| Formula | Method | Average volume per atom [Å³/atom] | measured |
|---|---|---|---|
| L12 TiRh3 | PBE0 | 14 | volume = 13.96 Å³/atom (diffraction) |